When OII-hafnium dioxide is calculated with DFT (r2SCAN), the shear elastic modulus is 104 GPa and the E-modulus is 275 GPa. Experiment gives HfO2 (P21/c) a shear modulus of 109.2 GPa (powder, sonic resonance at room temperature). Experiment gives HfO2 (monoclinic, P21/c) a Young's modulus of 240 GPa (298 K).